Relaxed structures from a DFT study of interstitial Cr in As2Se3 (P21/c)

They can include metastable forms and reference structures, such as a clean host or a free molecule. Learned potentials proposed many of the starting structures, and made any amorphous part.

A periodic cell (As48CrSe72, charge -1, atomic moments summing to 2.6 μB), relaxed in r2SCAN+rVV10:
121
Lattice="0.1042 9.9959 12.0943 -0.1042 9.9959 -12.0943 -12.9675 9.9959 -0.0064" pbc="T T T"
Se -2.488 12.063 -10.614
Se -6.563 15.946 -10.201
As -11.446 18.037 -9.248
As -3.895 13.184 -8.954
Se -4.351 11.083 -7.85
Se -0.265 11.073 -7.865
Se -12.878 17.002 -7.535
Se -8.572 17.093 -7.498
Se -2.324 14.119 -7.374
Se -6.638 13.887 -7.258
As -1.774 12.079 -6.212
As -10.387 21.83 -6.175
As -5.891 11.863 -6.139
As -2.361 9.103 -5.87
As -11.561 18.262 -5.946
As -7.176 18.326 -5.912
Se -2.141 16.242 -4.864
Se -6.5 16.27 -4.888
Se -2.004 5.842 -4.803
Se -10.9 16.262 -4.842
Se -8.934 13.018 -4.591
Se -0.288 13.181 -4.565
Se -4.608 13.268 -4.574
Se -8.956 23.007 -4.561
Se -4.163 9.647 -4.468
Se -0.37 9.062 -4.303
Se -8.7 19.149 -4.196
Se -4.307 19.143 -4.192
As -0.677 6.829 -3.173
As -9.275 17.032 -3.2
As -4.913 17.02 -3.22
As -0.567 16.99 -3.187
As -4.781 6.514 -2.997
As -10.299 11.975 -2.857
As -5.943 12.112 -2.882
As -1.733 12.147 -2.887
As -6.069 21.944 -2.8
As -10.386 22.001 -2.846
Se -2.3 4.009 -1.891
Se -10.914 14.083 -1.86
Se -6.602 14.17 -1.807
Se -2.283 14.211 -1.763
Se -10.944 24.107 -1.81
Se -6.125 7.946 -1.55
Se -2.106 7.901 -1.484
Se -10.645 18.023 -1.459
Se -6.291 18.038 -1.485
Se -1.963 18.02 -1.463
Se -0.08 1.17 -1.152
Se -8.69 11.203 -1.22
Se -0.197 11.235 -1.238
Se -4.396 11.274 -1.218
Se -8.87 21.144 -1.168
Se -4.49 21.151 -1.146
As -3.785 3.225 -0.147
As -8.117 13.246 -0.125
As -12.452 13.251 -0.149
As -3.804 13.294 -0.076
As -12.48 23.232 -0.118
As -8.173 23.174 -0.086
As -0.63 6.788 0.113
As -9.196 16.812 0.126
As -4.896 16.789 0.107
As -0.575 16.779 0.143
As -9.18 26.778 0.146
As -4.89 6.765 0.18
Se -12.902 18.843 1.139
Se -8.583 8.854 1.179
Se -4.282 8.854 1.18
Se -8.537 18.831 1.223
Se -4.237 18.784 1.246
Se -12.92 28.822 1.207
Se -11.062 12.049 1.476
Se -6.726 12.011 1.477
Se -2.427 12.023 1.503
Se -11.086 21.989 1.469
Se -6.718 21.991 1.485
Se -6.483 15.881 1.735
Se -10.726 15.947 1.827
Se -2.071 15.884 1.838
Se -2.082 5.991 1.887
Se -10.718 25.92 1.85
As -11.319 18.067 2.812
As -7.031 8.074 2.868
As -2.699 8.121 2.856
As -6.925 17.966 2.858
As -2.764 17.903 3.001
As -8.141 13.035 3.19
As -3.825 13.042 3.24
As -12.443 13.137 3.179
As -12.462 23.012 3.207
As -8.093 23.016 3.219
Se -8.787 10.937 4.2
Se -4.428 10.908 4.208
Se -0.081 10.89 4.184
Se -8.622 20.901 4.253
Se -4.249 16.733 4.456
Se -4.116 7.138 4.585
Se -8.335 17.014 4.61
Se -12.698 17.069 4.573
Se -10.848 13.894 4.842
Se -6.585 13.786 4.88
Se -2.242 13.786 4.908
Se -10.876 23.769 4.874
As -5.951 11.727 5.933
As -1.586 11.7 5.923
As -10.189 21.727 5.922
As -2.687 8.309 6.188
As -6.871 18.23 6.18
As -11.289 18.272 6.179
Cr -3.846 17.299 6.88
Se -6.179 16.112 7.249
Se -10.633 16.223 7.234
Se -0.113 12.792 7.524
Se -4.552 12.925 7.546
Se -12.808 19.1 7.904
Se -8.374 19.071 7.905
As -9.056 16.98 8.904
As -1.56 11.871 9.257
Se -6.567 14.055 10.315
Se -10.46 17.998 10.611

A periodic cell (As48CrSe72, charge +1, atomic moments summing to 4 μB), relaxed in r2SCAN+rVV10:
121
Lattice="0.1042 9.9959 12.0943 -0.1042 9.9959 -12.0943 -12.9675 9.9959 -0.0064" pbc="T T T"
Se -2.51 12.013 -10.634
Se -6.456 15.897 -10.238
As -11.37 18.038 -9.247
As -3.926 13.021 -8.913
Se -4.497 10.897 -7.913
Se -0.182 10.892 -7.92
Se -12.778 17.024 -7.517
Se -8.45 17.015 -7.521
Se -6.658 13.793 -7.239
Se -2.359 13.799 -7.24
As -6.006 11.743 -6.189
As -1.697 11.742 -6.208
As -10.342 21.736 -6.23
As -2.741 8.25 -5.91
As -11.364 18.237 -5.924
As -7.057 18.246 -5.925
Se -2.09 6.2 -4.859
Se -10.703 16.177 -4.886
Se -6.421 16.186 -4.871
Se -2.077 16.186 -4.867
Se -8.94 12.964 -4.59
Se -4.616 12.974 -4.586
Se -0.315 12.988 -4.599
Se -8.952 22.985 -4.624
Se -4.252 9.096 -4.186
Se -12.874 19.082 -4.194
Se -8.577 19.081 -4.194
Se -4.258 19.082 -4.183
As -9.078 16.916 -3.27
As -4.822 6.971 -3.186
As -0.506 6.967 -3.201
As -4.839 16.956 -3.197
As -0.514 16.967 -3.186
As -10.431 22.028 -2.959
As -10.346 11.95 -2.86
As -6.018 11.96 -2.856
As -1.723 11.978 -2.895
As -5.993 21.943 -2.875
Se -2.291 4.095 -1.861
Se -10.925 14.079 -1.872
Se -6.603 14.081 -1.863
Se -2.259 14.086 -1.858
Se -10.95 24.131 -1.894
Se -6.238 7.98 -1.465
Se -1.878 8.01 -1.456
Se -10.609 17.836 -1.466
Se -6.251 17.963 -1.473
Se -1.925 17.974 -1.465
Se -8.842 21.169 -1.283
Se -0.136 1.194 -1.182
Se -8.772 11.179 -1.191
Se -4.434 11.192 -1.188
Se -0.101 11.207 -1.156
Se -4.445 21.185 -1.185
As -12.442 13.242 -0.151
As -12.468 23.316 -0.171
As -3.796 3.247 -0.138
As -8.122 13.231 -0.146
As -3.791 13.243 -0.141
As -8.148 23.217 -0.136
Cr -10.81 19.999 -0.009
As -4.847 6.75 0.133
As -0.496 6.774 0.131
As -4.853 16.747 0.136
As -0.523 16.758 0.14
As -9.171 26.741 0.139
As -9.146 16.672 0.159
Se -8.509 8.801 1.176
Se -4.199 8.804 1.18
Se -8.548 18.785 1.151
Se -4.21 18.799 1.183
Se -12.839 28.806 1.179
Se -12.77 18.819 1.271
Se -11.054 12.016 1.456
Se -6.72 12.015 1.459
Se -2.394 12.027 1.468
Se -6.766 21.981 1.451
Se -11.005 22.155 1.455
Se -1.98 5.944 1.875
Se -10.664 15.855 1.881
Se -6.386 15.904 1.853
Se -2.041 15.909 1.858
Se -10.688 25.904 1.859
As -6.938 8.026 2.845
As -2.651 8.046 2.87
As -11.181 17.958 2.946
As -6.924 18.012 2.888
As -2.627 18.03 2.851
As -12.474 13.018 3.174
As -8.13 13.023 3.181
As -3.807 13.033 3.192
As -8.138 23.024 3.196
As -12.536 23.071 3.259
Se -8.714 10.896 4.165
Se -4.387 10.906 4.178
Se -0.069 10.91 4.189
Se -8.737 20.904 4.182
Se -4.031 7.016 4.588
Se -12.66 17 4.611
Se -8.329 17.001 4.593
Se -4.029 17.016 4.581
Se -10.905 13.797 4.848
Se -6.567 13.802 4.862
Se -2.226 13.803 4.867
Se -10.91 23.808 4.875
As -5.903 11.748 5.893
As -1.589 11.743 5.921
As -10.249 21.748 5.911
As -2.637 8.245 6.196
As -11.271 18.248 6.217
As -6.947 18.247 6.202
Se -10.604 16.192 7.234
Se -6.284 16.189 7.234
Se -4.509 12.977 7.502
Se -0.194 12.973 7.516
Se -12.794 19.093 7.917
Se -8.462 19.095 7.915
As -9.034 16.969 8.908
As -1.602 11.966 9.244
Se -6.558 14.05 10.214
Se -10.454 17.972 10.626

A periodic cell (As48CrSe72, charge +3, atomic moments summing to 2.6 μB), relaxed in r2SCAN+rVV10:
121
Lattice="0.1042 9.9959 12.0943 -0.1042 9.9959 -12.0943 -12.9675 9.9959 -0.0064" pbc="T T T"
Se -2.505 12.013 -10.635
Se -6.465 15.897 -10.242
As -11.382 18.004 -9.258
As -3.905 13.023 -8.911
Se -0.167 10.878 -7.951
Se -4.491 10.906 -7.909
Se -12.769 17.003 -7.508
Se -8.473 17.028 -7.546
Se -6.639 13.801 -7.227
Se -2.332 13.781 -7.23
As -10.341 21.73 -6.263
As -1.69 11.69 -6.246
As -5.979 11.751 -6.172
As -11.348 18.242 -5.952
As -7.071 18.273 -5.985
As -2.772 8.24 -5.924
Se -2.112 6.191 -4.869
Se -10.629 16.206 -4.878
Se -2.098 16.159 -4.856
Se -6.623 16.221 -4.794
Se -8.949 12.981 -4.596
Se -4.551 12.969 -4.583
Se -0.293 12.964 -4.628
Se -8.968 22.993 -4.637
Se -8.573 19.198 -4.27
Se -4.261 9.084 -4.187
Se -12.878 19.071 -4.238
Se -4.297 19.05 -4.215
As -9.001 17.038 -3.319
As -4.847 6.967 -3.186
As -0.522 6.967 -3.228
As -0.54 16.947 -3.174
As -4.904 16.958 -3.197
As -10.482 22.072 -3.011
As -1.62 11.913 -2.923
As -5.986 11.976 -2.866
As -5.971 21.918 -2.872
As -10.337 11.981 -2.846
Se -2.286 4.093 -1.855
Se -10.947 14.101 -1.869
Se -6.556 14.098 -1.868
Se -10.956 24.145 -1.88
Se -2.089 13.975 -1.821
Se -6.247 7.977 -1.461
Se -1.866 8.028 -1.465
Se -10.706 17.94 -1.479
Se -1.965 17.93 -1.453
Se -6.257 18.015 -1.474
Se -8.916 21.128 -1.327
Se -0.127 1.189 -1.164
Se -8.743 11.207 -1.195
Se -4.411 11.171 -1.205
Se -4.43 21.188 -1.178
Se -12.972 21.148 -1.045
As -3.741 13.201 -0.152
As -8.097 13.254 -0.158
As -3.79 3.257 -0.132
As -12.445 13.243 -0.142
As -8.191 23.17 -0.109
As -12.39 23.297 -0.112
Cr -10.806 19.996 -0.006
As -4.856 6.739 0.129
As -0.453 6.82 0.106
As -9.226 16.689 0.103
As -9.17 26.738 0.133
As -0.552 16.732 0.155
As -4.904 16.786 0.15
Se -8.642 18.837 1.036
Se -8.521 8.805 1.161
Se -4.217 8.799 1.176
Se -4.235 18.817 1.203
Se -12.872 28.775 1.185
Se -12.696 18.859 1.316
Se -11.034 12.018 1.445
Se -6.683 12.057 1.45
Se -2.389 11.972 1.472
Se -10.908 22.048 1.47
Se -6.781 21.961 1.462
Se -6.558 16.012 1.818
Se -1.903 6.003 1.86
Se -10.66 15.839 1.87
Se -2.091 15.888 1.865
Se -10.669 25.88 1.859
As -6.949 8.033 2.821
As -2.675 8.07 2.869
As -2.66 18.011 2.864
As -7.027 18.075 2.919
As -11.132 17.912 3.001
As -12.469 13.009 3.151
As -8.108 13.04 3.171
As -3.743 13.028 3.194
As -8.124 23.021 3.226
As -12.613 22.946 3.31
Se -8.689 10.913 4.15
Se -4.351 10.935 4.212
Se -8.736 20.912 4.227
Se -0.074 10.789 4.267
Se -4.031 6.991 4.573
Se -12.647 16.992 4.626
Se -8.354 17.023 4.625
Se -4.095 17.018 4.581
Se -10.917 13.797 4.839
Se -2.026 13.765 4.792
Se -6.549 13.827 4.854
Se -10.985 23.777 4.87
As -5.901 11.781 5.899
As -10.266 21.739 5.942
As -1.576 11.713 5.982
As -2.642 8.209 6.192
As -6.958 18.296 6.243
As -11.275 18.253 6.253
Se -10.595 16.19 7.245
Se -6.315 16.205 7.226
Se -4.511 12.999 7.518
Se -0.174 12.958 7.543
Se -12.823 19.074 7.935
Se -8.481 19.108 7.948
As -9.042 16.977 8.933
As -1.594 11.956 9.271
Se -6.638 13.989 10.23
Se -10.476 17.968 10.64

A periodic cell (As24CrSe36, charge +1, atomic moments summing to 3.9 μB), relaxed in r2SCAN+rVV10 with forces of up to 0.16 eV/Å left:
61
Lattice="0 9.9959 0 0.1042 0 12.0943 12.9675 0 0.0064" pbc="T T T"
As 3.809 6.79 0.089
As 8.097 6.792 0.113
As 12.424 6.797 0.102
Se 0.118 8.824 1.171
Se 4.425 8.823 1.19
Se 8.76 8.827 1.179
Se 1.892 2.038 1.51
Se 10.521 2.095 1.508
Se 6.279 2.002 1.556
Se 2.288 5.905 1.776
Se 6.58 5.923 1.82
Se 10.909 5.92 1.808
As 1.708 8.002 2.8
As 6.002 8.027 2.847
As 10.299 8.006 2.851
As 4.816 2.997 3.241
As 9.083 3.083 3.21
As 0.49 3.041 3.254
Se 4.225 0.876 4.24
Se 8.56 0.938 4.206
Se 12.86 0.919 4.248
Se 0.33 6.922 4.502
Se 8.862 6.959 4.532
Se 4.619 6.978 4.566
Se 2.056 3.807 4.932
Se 6.354 3.803 4.926
Se 10.657 3.858 4.871
As 7.062 1.748 5.944
As 11.262 1.775 5.867
As 2.773 1.78 6
As 1.767 8.098 6.067
As 10.255 8.199 6.121
As 6.015 8.223 6.162
Se 6.672 6.191 7.242
Se 10.922 6.172 7.237
Se 2.351 6.135 7.268
Se 8.46 3.006 7.543
Se 12.633 3.038 7.541
Se 4.267 3.052 7.514
Se 12.978 8.984 7.589
Se 4.483 9.11 7.849
Se 8.799 9.118 7.855
Cr 0.814 1.05 8.639
As 3.926 7.015 8.895
As 8.226 7.016 8.906
As 12.49 6.957 8.896
As 7.058 1.986 9.269
As 2.976 2.122 9.316
As 11.124 2.051 9.293
Se 6.489 4.107 10.281
Se 10.685 4.196 10.296
Se 2.227 4.164 10.363
Se 2.506 8.038 10.59
Se 6.81 8.037 10.613
Se 11.134 8.046 10.589
Se 4.393 1.206 11.006
Se 8.629 1.238 10.962
Se 12.804 1.263 10.978
As 0.66 3.323 12.015
As 5.021 3.27 12.047
As 9.199 3.316 12.02

A periodic cell (As24CrSe36, charge +1, atomic moments summing to 3.9 μB), relaxed in r2SCAN+rVV10 with forces of up to 0.14 eV/Å left:
61
Lattice="0 9.9959 0 0.1042 0 12.0943 12.9675 0 0.0064" pbc="T T T"
As 7.991 6.707 0.146
As 12.289 6.749 0.115
As 3.783 6.867 0.076
Se 8.587 8.755 1.206
Se 12.946 8.81 1.155
Se 4.368 8.899 1.178
Se 6.439 1.966 1.353
Se 10.72 2.001 1.432
Se 2.01 2.066 1.426
Se 2.156 5.977 1.751
Se 6.251 5.88 1.949
Se 10.807 5.901 1.852
As 1.554 8.112 2.824
As 10.193 8.01 2.857
As 5.913 8.089 2.855
As 0.562 3.054 3.105
As 5.134 2.851 3.163
As 9.311 3.01 3.153
Cr 3.98 5.1 3.346
Se 0.063 0.947 4.15
Se 4.312 0.857 4.204
Se 8.749 0.877 4.167
Se 8.834 6.971 4.595
Se 0.21 7.09 4.583
Se 4.386 7.258 4.617
Se 6.598 3.709 4.84
Se 10.846 3.816 4.838
Se 2.156 3.889 4.808
As 7.275 1.673 5.934
As 2.85 1.82 5.892
As 11.496 1.763 5.88
As 10.235 8.202 6.186
As 1.589 8.319 6.207
As 6.061 8.252 6.276
Se 6.538 6.121 7.237
Se 10.92 6.168 7.236
Se 2.251 6.263 7.235
Se 8.637 2.947 7.513
Se 4.276 3.015 7.465
Se 12.892 2.984 7.485
Se 8.681 9.019 7.897
Se 4.519 9.123 7.935
Se 13.003 9.109 7.917
As 8.138 6.876 8.909
As 3.846 7.006 8.895
As 12.453 6.982 8.921
As 7.208 1.943 9.219
As 11.515 1.94 9.21
As 2.851 2.016 9.191
Se 2.283 4.13 10.207
Se 6.612 4.072 10.202
Se 10.905 4.062 10.196
Se 6.747 7.931 10.625
Se 11 7.978 10.617
Se 2.448 8.052 10.603
Se 0.141 1.209 10.867
Se 4.411 1.22 10.861
Se 8.748 1.173 10.915
As 9.413 3.237 11.934
As 0.728 3.281 11.895
As 5.081 3.258 11.912

A periodic cell (As24CrSe36, charge +1, atomic moments summing to 3.9 μB), relaxed in r2SCAN+rVV10 with forces of up to 0.11 eV/Å left:
61
Lattice="0 9.9959 0 0.1042 0 12.0943 12.9675 0 0.0064" pbc="T T T"
As 7.903 6.681 0.136
As 3.662 6.752 0.18
As 12.302 6.814 0.167
Se 8.558 8.725 1.213
Se 4.305 8.799 1.23
Se 0.064 8.883 1.194
Se 10.739 2.4 1.384
Se 6.307 1.993 1.453
Se 1.96 2.087 1.467
Se 2.112 5.945 1.897
Se 6.423 5.87 1.893
Se 10.83 5.869 1.861
Cr 11.113 0.162 2.492
As 10.061 7.876 2.877
As 1.601 8.047 2.941
As 5.856 7.999 2.906
As 4.923 3.022 3.18
As 0.602 3.114 3.212
As 9.199 3.129 3.197
Se 8.919 0.888 4.02
Se 4.313 0.911 4.18
Se 12.948 0.97 4.242
Se 4.46 6.971 4.623
Se 0.17 7.054 4.629
Se 8.764 6.974 4.686
Se 6.531 3.746 4.845
Se 2.174 3.806 4.894
Se 10.756 3.908 4.882
As 2.827 1.739 5.918
As 7.15 1.693 5.877
As 11.347 1.851 5.943
As 5.867 8.208 6.215
As 1.584 8.258 6.244
As 10.213 8.253 6.239
Se 6.547 6.15 7.243
Se 2.171 6.19 7.287
Se 10.9 6.219 7.288
Se 4.236 2.948 7.515
Se 8.482 2.902 7.51
Se 12.808 3.017 7.516
Se 4.382 9.049 7.947
Se 8.686 9.053 7.948
Se 13.03 9.126 7.95
As 3.77 6.936 8.943
As 8.092 6.925 8.931
As 12.443 7.018 8.97
As 7.095 1.85 9.229
As 2.8 1.963 9.23
As 11.414 1.986 9.238
Se 6.527 3.997 10.201
Se 2.266 4.105 10.209
Se 10.751 4.121 10.16
Se 6.663 7.942 10.63
Se 2.393 7.989 10.663
Se 11.005 8.027 10.68
Se 4.331 1.156 10.926
Se 8.695 1.16 10.932
Se 13.005 1.275 10.913
As 9.181 3.316 11.822
As 4.999 3.211 11.949
As 0.714 3.333 11.919

A periodic cell (As24CrSe36, charge +3, net moment 3 μB), relaxed in HSE06:
61
Lattice="0 9.9959 0 0.1042 0 12.0943 12.9675 0 0.0064" pbc="T T T"
Cr 2.16 9.992 0.006
As 3.739 6.691 0.125
As 12.496 6.833 0.143
As 8.025 6.786 0.176
Se 4.318 8.828 1.025
Se 8.667 8.82 1.214
Se 0.266 8.848 1.326
Se 6.213 2.018 1.467
Se 10.58 2.001 1.484
Se 2.052 2.073 1.463
Se 6.361 6.05 1.814
Se 2.307 5.849 1.879
Se 11.005 6.051 1.86
As 5.899 8.114 2.888
As 10.242 8.101 2.873
As 1.829 7.914 2.986
As 4.865 3.046 3.217
As 9.256 3.049 3.211
As 0.367 2.927 3.272
Se 12.917 0.779 4.232
Se 4.255 0.949 4.205
Se 8.652 0.971 4.228
Se 0.348 7.018 4.641
Se 8.902 7.04 4.573
Se 4.588 7.075 4.603
Se 10.963 3.742 4.807
Se 1.957 3.766 4.853
Se 6.443 3.82 4.855
As 2.694 1.736 5.87
As 11.412 1.668 5.915
As 7.103 1.789 5.903
As 10.297 8.198 6.207
As 1.738 8.252 6.233
As 5.985 8.32 6.194
Se 2.476 6.222 7.251
Se 6.431 6.248 7.306
Se 10.955 6.168 7.257
Se 8.498 2.945 7.539
Se 12.809 2.913 7.506
Se 4.082 2.97 7.464
Se 0.177 9.039 7.897
Se 8.746 9.017 7.881
Se 4.482 9.21 7.877
As 4.067 7.062 8.831
As 8.141 6.941 8.9
As 12.533 6.942 8.894
As 2.6 2.074 9.118
As 7.157 1.885 9.239
As 11.497 1.875 9.22
Se 6.393 3.936 10.25
Se 2.121 4.14 10.223
Se 11.036 3.938 10.295
Se 2.377 7.92 10.641
Se 6.819 7.99 10.627
Se 11.185 7.971 10.643
Se 4.16 1.141 10.781
Se 8.732 1.169 10.898
Se 0.11 1.161 11.079
As 9.373 3.204 11.935
As 4.902 3.157 11.968
As 0.688 3.299 11.976

A periodic cell (As24CrSe36, charge +2, net moment 4 μB), relaxed in HSE06:
61
Lattice="0 9.9959 0 0.1042 0 12.0943 12.9675 0 0.0064" pbc="T T T"
Cr 2.16 9.992 0.006
As 12.495 6.826 0.148
As 3.838 6.673 0.21
As 8.093 6.754 0.179
Se 4.477 8.761 1.163
Se 8.713 8.807 1.201
Se 0.231 8.85 1.305
Se 1.962 2.149 1.406
Se 6.203 2.014 1.469
Se 10.56 2.046 1.463
Se 2.311 5.879 1.906
Se 6.54 5.944 1.87
Se 11.009 6.037 1.87
As 6.032 8.037 2.91
As 10.274 8.098 2.879
As 1.817 7.964 2.968
As 0.39 2.957 3.239
As 4.847 3.041 3.21
As 9.215 3.063 3.196
Se 12.9 0.827 4.216
Se 4.234 0.94 4.186
Se 8.626 0.971 4.201
Se 0.351 7.038 4.632
Se 4.624 7.045 4.607
Se 8.939 7.039 4.587
Se 1.978 3.769 4.842
Se 10.87 3.78 4.815
Se 6.412 3.804 4.866
As 2.691 1.735 5.865
As 11.392 1.723 5.901
As 7.083 1.765 5.89
As 10.316 8.225 6.218
As 1.74 8.251 6.237
As 6.006 8.267 6.207
Se 10.984 6.187 7.246
Se 2.453 6.217 7.261
Se 6.531 6.212 7.296
Se 4.08 2.949 7.469
Se 8.458 2.95 7.523
Se 12.776 2.944 7.503
Se 0.197 9.045 7.916
Se 8.774 9.019 7.907
Se 4.497 9.16 7.894
As 8.184 6.929 8.916
As 12.551 6.946 8.902
As 4.04 7.031 8.866
As 2.616 2.024 9.135
As 7.123 1.889 9.23
As 11.366 1.953 9.199
Se 6.387 3.949 10.24
Se 10.856 4.043 10.24
Se 2.118 4.106 10.196
Se 6.837 7.947 10.648
Se 11.195 7.975 10.641
Se 2.469 7.841 10.7
Se 4.196 1.134 10.801
Se 8.686 1.188 10.91
Se 12.921 1.229 10.949
As 9.303 3.241 11.935
As 0.592 3.316 11.896
As 4.901 3.16 11.962

A periodic cell (As24CrSe36, charge +1, net moment 5 μB), relaxed in HSE06:
61
Lattice="0 9.9959 0 0.1042 0 12.0943 12.9675 0 0.0064" pbc="T T T"
Cr 2.161 9.993 0.002
As 3.813 6.667 0.187
As 8.094 6.749 0.163
As 12.459 6.775 0.165
Se 4.432 8.758 1.158
Se 8.727 8.795 1.193
Se 0.161 8.81 1.275
Se 6.21 2.035 1.466
Se 10.572 2.054 1.477
Se 1.947 2.198 1.465
Se 2.279 5.902 1.897
Se 6.562 5.942 1.868
Se 10.944 5.98 1.876
As 1.746 7.992 2.936
As 6.015 8.034 2.892
As 10.281 8.064 2.874
As 9.183 3.049 3.197
As 0.448 3.071 3.249
As 4.853 3.056 3.205
Se 8.598 0.947 4.193
Se 12.91 0.929 4.194
Se 4.243 0.953 4.18
Se 0.315 7.033 4.622
Se 4.628 7.041 4.602
Se 8.928 7.042 4.594
Se 2.042 3.815 4.877
Se 6.425 3.801 4.865
Se 10.749 3.797 4.868
As 11.384 1.743 5.897
As 2.719 1.763 5.873
As 7.08 1.759 5.895
As 1.712 8.226 6.231
As 6.013 8.245 6.213
As 10.317 8.228 6.216
Se 2.391 6.174 7.227
Se 6.647 6.191 7.242
Se 10.972 6.186 7.247
Se 8.469 2.945 7.517
Se 12.769 2.947 7.508
Se 4.117 2.956 7.482
Se 0.188 9.035 7.924
Se 8.797 9.041 7.917
Se 4.489 9.062 7.916
As 3.985 6.92 8.854
As 8.214 6.939 8.912
As 12.545 6.932 8.906
As 7.115 1.924 9.238
As 2.685 1.997 9.168
As 11.383 1.954 9.218
Se 6.455 4.011 10.234
Se 10.837 4.048 10.241
Se 2.151 4.087 10.208
Se 2.483 7.791 10.638
Se 6.825 7.934 10.634
Se 11.187 7.953 10.644
Se 4.269 1.18 10.831
Se 8.67 1.192 10.917
Se 12.966 1.231 10.952
As 4.94 3.216 11.945
As 9.305 3.239 11.946
As 0.616 3.322 11.916

A periodic cell (As24CrSe36, net moment 4 μB), relaxed in HSE06:
61
Lattice="0 9.9959 0 0.1042 0 12.0943 12.9675 0 0.0064" pbc="T T T"
Cr 2.159 9.994 0.005
As 12.536 6.706 0.126
As 3.77 6.572 0.196
As 8.074 6.739 0.172
Se 4.42 8.751 1.17
Se 8.766 8.775 1.189
Se 2.044 2.178 1.4
Se 0.301 8.878 1.358
Se 10.554 2.02 1.469
Se 6.218 2.133 1.474
Se 11.004 5.948 1.823
Se 2.264 5.846 1.872
Se 6.499 5.994 1.866
As 10.335 8.036 2.847
As 5.981 8.108 2.893
As 1.855 8.075 2.957
As 0.467 2.92 3.188
As 9.188 3.029 3.197
As 4.868 3.093 3.231
Se 12.911 0.808 4.189
Se 4.284 0.973 4.202
Se 8.592 0.952 4.239
Se 8.95 7.032 4.553
Se 0.372 7.063 4.598
Se 4.62 7.072 4.606
Se 1.994 3.757 4.838
Se 10.823 3.769 4.814
Se 6.448 3.848 4.89
As 2.715 1.733 5.879
As 11.401 1.722 5.889
As 7.055 1.798 5.919
As 10.346 8.192 6.188
As 1.714 8.256 6.225
As 5.996 8.267 6.22
Se 10.949 6.142 7.221
Se 2.438 6.234 7.266
Se 6.573 6.223 7.298
Se 4.058 2.926 7.505
Se 12.777 2.917 7.503
Se 8.449 2.956 7.556
Se 0.147 9.015 7.903
Se 8.806 9.03 7.869
Se 4.486 9.182 7.92
As 12.531 6.894 8.88
As 8.209 6.957 8.916
As 3.966 7.07 8.917
As 2.574 1.918 9.147
As 11.417 1.878 9.216
As 7.066 1.95 9.263
Se 10.9 3.993 10.243
Se 2.162 4.146 10.233
Se 6.395 4.037 10.287
Se 11.181 7.852 10.636
Se 6.844 7.967 10.644
Se 4.127 1.115 10.749
Se 2.385 7.815 10.703
Se 8.634 1.211 10.923
Se 12.977 1.239 10.939
As 9.326 3.249 11.939
As 0.655 3.421 11.909
As 4.864 3.28 11.985

A periodic cell (As24CrSe36, charge -1, net moment 3 μB), relaxed in HSE06:
61
Lattice="0 9.9959 0 0.1042 0 12.0943 12.9675 0 0.0064" pbc="T T T"
As 12.286 6.742 0.121
As 3.791 6.779 0.144
As 8.041 6.737 0.166
Se 0.029 8.785 1.129
Se 4.375 8.807 1.217
Se 8.674 8.782 1.198
Se 1.896 1.972 1.464
Se 6.296 1.977 1.479
Se 10.607 2.053 1.493
Se 2.224 5.94 1.812
Se 6.405 5.911 1.79
Se 10.847 5.94 1.872
As 1.609 8.044 2.781
As 5.987 8.004 2.862
As 10.136 7.988 2.961
As 4.921 2.982 3.2
As 0.553 3.075 3.161
As 9.246 3.181 3.162
Se 4.33 0.897 4.238
Se 12.799 1.032 4.192
Se 8.795 1.085 4.266
Se 8.608 6.908 4.416
Se 0.203 7.046 4.516
Se 4.587 7.094 4.634
Se 10.838 4.095 4.704
Se 2.15 3.788 4.818
Se 6.456 3.817 4.832
As 2.766 1.749 5.88
As 7.215 1.815 5.943
As 11.336 2.025 5.858
As 1.502 8.237 6.153
As 6.015 8.284 6.206
As 10.75 9.092 6.188
Cr 9.109 7.332 6.855
Se 2.174 6.24 7.234
Se 6.772 6.188 7.207
Se 11.017 5.796 7.281
Se 4.139 2.941 7.498
Se 12.926 2.885 7.512
Se 8.448 3.191 7.534
Se 8.987 9.679 7.602
Se 12.682 8.962 7.775
Se 4.463 9.042 7.899
As 12.337 6.773 8.914
As 3.804 6.955 8.867
As 8.271 6.538 9.075
As 2.786 1.91 9.227
As 7.144 2.049 9.24
As 11.442 1.988 9.196
Se 2.203 3.989 10.261
Se 10.873 4.063 10.28
Se 6.468 4.068 10.351
Se 6.941 7.927 10.537
Se 10.941 7.839 10.597
Se 2.472 7.93 10.609
Se 4.357 1.107 10.863
Se 12.969 1.139 10.857
Se 8.697 1.221 10.879
As 0.638 3.161 11.929
As 4.959 3.119 11.983
As 9.359 3.237 11.965

A periodic cell (As24CrSe36, charge -3, net moment 3 μB), relaxed in HSE06 with forces of up to 0.10 eV/Å left:
61
Lattice="0 9.9959 0 0.1042 0 12.0943 12.9675 0 0.0064" pbc="T T T"
As 7.88 6.426 0.114
As 3.735 6.835 0.069
Se 8.789 8.469 1.058
Se 0.058 8.78 1.137
Se 4.292 8.893 1.151
As 9.477 4.469 1.312
Se 1.732 2 1.432
Se 6.325 2.113 1.415
Se 2.219 5.971 1.788
Se 10.728 1.213 1.925
Se 6.283 5.892 1.873
Se 11.276 5.86 1.985
As 1.64 8.047 2.826
As 5.86 8.061 2.792
As 10.252 7.963 2.87
As 9.189 2.566 3.127
As 0.4 2.771 3.241
As 5.005 3.014 3.215
Se 4.366 0.922 4.206
Se 0.099 0.714 4.436
Se 8.898 6.868 4.537
Se 4.481 7.1 4.529
Se 0.289 7.02 4.555
Se 8.624 0.511 4.682
Se 2.067 3.728 4.738
Se 10.632 3.609 4.782
Se 6.684 3.682 4.802
As 11.386 1.659 5.928
As 2.85 1.797 5.897
As 7.124 1.678 6.091
As 10.187 8.173 6.16
As 1.651 8.273 6.187
As 5.861 8.293 6.185
Se 10.853 6.111 7.194
Se 2.266 6.19 7.17
Se 6.471 6.193 7.183
Se 12.845 2.977 7.35
Se 4.295 3.085 7.353
Se 8.529 3.004 7.608
Se 8.653 8.998 7.834
Se 4.32 9.158 7.767
Se 13.025 9.005 7.86
As 12.475 6.829 8.807
As 3.825 6.876 8.861
As 7.976 6.953 8.911
As 11.32 2.207 9.058
As 2.835 2.516 9.191
As 7.375 2.004 9.51
Se 10.891 4.278 10.098
Se 2.638 4.681 10.088
Se 6.6 4.152 10.34
Se 2.434 7.992 10.545
Se 11.122 7.833 10.579
Se 6.643 8.026 10.553
Se 4.261 1.401 10.809
Se 12.698 1.332 10.87
Se 8.902 1.348 11.151
As 4.991 3.354 11.936
As 0.433 3.313 12.016
Cr 10.843 2.723 12.068
As 12.655 6.756 12.095
